Calculated properties

realgar (AsS) in P2<sub>1</sub>/c | r²SCAN+D3(BJ) | calculated band gap 1.8 eV; vs experimental value: band gap 2.4 eV (single crystal, photoconductivity threshold)
HfSn<sub>3</sub>O<sub>8</sub> in C222, lattice fixed to that of HfTi<sub>3</sub>O<sub>8</sub> | PBEsol | average nearest-neighbor distance 1.952 Å | average Sn-site bond length (6 nearest neighbors) 1.983 Å
GeCSi6 in R3, -2% biaxial strain in the (0001) plane | r²SCAN | average volume per atom 16 Å^3/atom
Co<sub>4</sub>AlGe<sub>3</sub> in R3 | r²SCAN | calculated band gap 0.0 eV
1T-SnSe<sub>2</sub> | GW (G₀W₀@LDA) | calculated lowest direct bandgap 1.232 eV; vs experimental value: smallest direct gap 1.62 eV (CdI2 type (C6), direct transition, optical absorption)
Bi2Fe2Al2O9 in Pbam | PBE+U | highest spin moment of any atom 4.300 μB
ordered GaP<sub>0.5</sub>Sb<sub>0.5</sub> in P-4m2 | SevenNet-l3i5 (machine-learned potential) | elastic stiffness c44 36.11 GPa | Poisson's ratio (Hill) 0.277 | Vickers hardness (empirical model) 4.565 GPa | longitudinal wave velocity of the polycrystalline aggregate 4.486 km/s | v<sub>t</sub> (polycrystal) 2.493 km/s | elastic-constant Debye temperature T<sub>D</sub> 282.9 K
PtPdNi<sub>2</sub>Ge<sub>4</sub> in Pm, under uniaxial strain of -2% in the [001] direction | PBE | average volume per atom 15 Å^3/atom